Calculated properties

- orthorhombic tungsten molybdenum silicide WMo₂Si₆ in C222, -1% [100] uniaxial strain: DFT-HSE06 (remark: doubtful: the step to a band edge, which was taken from another method's bands, may not hold here) calculated E_g (direct) 1.130 eV
- monoclinic tantalum niobium oxide TaNb₃O₈ in C2/m, at 5 GPa: BLYP average DOS within approximately ±0.4 eV of the Fermi level 0.512 states/eV per atom
- hexagonal BN in P-6m2: rev-vdW-DF2 calculated E_g (direct) 4.403 eV; vs experimental value: BN (hexagonal (h-BN), P63/mmc): smallest direct gap 6.45 eV (film, doped, 300 K, photocurrent excitation spectroscopy)
- orthorhombic ZrSi₃O₈ in Fmm2, biaxially strained by +3% in the (100) plane: GLLB-SC average electron effective mass 1.20 m_0
- PdCo2 in Immm: vdW-DF2 (remark: doubtful: it relaxed to a cell whose proportions differ from the given one's by over 8%) average DOS within approximately ±0.2 eV of the Fermi level 1.227 states/eV per atom, Fermi velocity averaged over the Fermi surface 2.560 10⁵ m/s, spin polarization ratio near the Fermi energy -77.47 %, highest spin moment of any atom 1.872 Bohr magnetons
- triclinic rhenium iron arsenide Re₃FeAs₁₀ in P-1: DFT-PBE magnetic moment 0.1 Bohr magnetons per atom
- SnCdO2 in Cmc21: DFT (LDA) (remark: doubtful: it relaxed to a cell whose proportions differ from the given one's by over 8%) volume per atom 14 Å3/atom
- C54 TiSi2 in Fddd, at 5 GPa: DFT-r2SCAN volume per atom 14 Å3/atom; vs experimental value: TiSi2 (Fddd) at ambient pressure: volume 14.14 Å³/atom (diffraction)
- orthorhombic niobium titanium vanadium oxide Nb₂TiVO₈ in Pmmm: AM05 (remark: doubtful: it includes the strain energy of another functional's geometry) E_f -2.6 eV atom⁻¹
- TiMoN2O2 in C2/m, +1% biaxial strain in the (010) plane: DFT-PBEsol elastic strain energy 2.585 meV atom⁻¹, direction-averaged in-plane stress σ_ip (positive for tension) 3.528 GPa
- tetragonal Mn-Co-Pt compound MnCoPt₆ in P4/mmm: DFT-PBEsol volume per atom 14 Å3/atom
- rhombohedral ruthenium cobalt nickel silicide Ru₂Co₂NiSi₁₀ in R3m: DFT-PBEsol average DOS within approximately ±0.4 eV of the Fermi level 0.342 states/eV per atom
- orthorhombic lead hafnium titanium oxide Pb₃HfTi₂O₉ in Cmmm, at 12 GPa: DFT-r2SCAN first-shell O bond distance (max.) 2.040 Å, change in cell volume -5.777 %
- Li₆CoCl₈ Suzuki phase: DFT-r2SCAN highest spin moment of any atom 2.607 Bohr magnetons
- triclinic AlGa₃As₂Sb₂ in P1, P1 site ordering, fraction of unlike pairs = 46%: DFT-r2SCAN (remark: doubtful: it includes the strain energy of another functional's geometry) E_f -0.3 eV atom⁻¹
- cubic potassium sodium zinc fluoride KNaZn₂F₆ in Fm-3m, at 6 GPa: PET-OMAD-S (machine-learned potential) lowest zone-center optical phonon frequency (negative if imaginary) -126.8 cm^-1
- tetragonal platinum cobalt silicide PtCoSi₂ in P4/mmm: DFT-PBEsol (remark: without LO-TO splitting) highest optical phonon frequency at Γ 394 cm^-1
- monoclinic Hf₂TiGeO₈ in P2, -0.75% [001] uniaxial strain: DFT-r2SCAN unit-cell edge length a 5.429 Å, b-axis length 5.457 Å, length of lattice vector c 5.648 Å, crystallographic density D_x 6.791 g/cm3, average nearest-neighbor distance ⟨d_NN⟩ 1.929 Å, shortest Hf nearest-neighbour distance 2.032 Å
- Be3ZnO4 in Amm2: DFT-PBE average electron effective mass 0.47 m_0
- monoclinic TiSn₃S₄Se₄ in C2/m, biaxially strained by +1% in the (010) plane: DFT (LDA) volume per atom 24 Å3/atom
- fcc Mo: DFT-PBE average DOS within approximately ±0.2 eV of the Fermi level 1.297 states/eV per atom, Fermi velocity averaged over the Fermi surface 5.368 10⁵ m/s
- tetragonal strontium calcium tin oxide SrCaSn₂O₆ in I-42m: SevenNet-l3i5 (machine-learned potential) volume per atom 13 Å3/atom
- Tl2Ga2Se3Te in P3m1: PET-OMAD-S+D3(BJ) (machine-learned potential) G_H 18.55 GPa, Hill-averaged Young's modulus 47.55 GPa, elastic stiffness constant C11 70.96 GPa, elastic stiffness constant C12 26.21 GPa, elastic stiffness constant C13 17.04 GPa, elastic stiffness constant C33 65.48 GPa
- monoclinic Hf-Pt-Cd compound Hf₄PtCd in C2/m: TPSS (remark: doubtful: it includes the strain energy of another functional's geometry) E_f -0.4 eV atom⁻¹
- tetragonal Co-Ni-Al compound CoNiAl₂ in P4/mmm, at 8 GPa: MACE-MPA-0 (machine-learned potential) volume per atom 11 Å3/atom
- monoclinic VCuCl₂F in C2/m, at 6 GPa: DFT-r2SCAN highest spin moment of any atom 2.560 Bohr magnetons
- CdZn3Te4 in Amm2, +2.4% uniaxial strain along [001]: DFT-PBE elastic strain energy 1.921 meV atom⁻¹, uniaxial stress σ (positive in tension) 0.879 GPa
- rhombohedral Zr₂NSe in R-3m: DFT-r2SCAN average DOS within approximately ±0.2 eV of the Fermi level 0.395 states/eV per atom, Fermi velocity averaged over the Fermi surface 5.207 10⁵ m/s
- trigonal Mn-Pt-Pd compound MnPt₂Pd₉ in P-3m1: DFT (LDA) (remark: doubtful) average DOS within approximately ±0.4 eV of the Fermi level 1.256 states/eV per atom, spin polarization ratio near the Fermi energy 4.00 %
- monoclinic cadmium mercury sulfide Cd₇HgS₈ in Cm, biaxially strained by -1% in the (010) plane: DFT-PBEsol volume per atom 25 Å3/atom
- CdZn5SeTe5 in P3m1, +1.6% biaxial strain in the (11-20) plane: DFT-PBEsol unit-cell edge length a 4.312 Å, length of lattice vector c 21.54 Å, crystallographic density D_x 5.617 g/cm3, average nearest-neighbor distance ⟨d_NN⟩ 2.613 Å, shortest Cd nearest-neighbour distance 2.759 Å, first-shell Cd bond distance (max.) 2.814 Å
- tetragonal zirconium titanium oxide ZrTiO₄ in P-4m2, at 2.5 GPa: rSCAN (remark: doubtful) average electron effective mass 1.12 m_0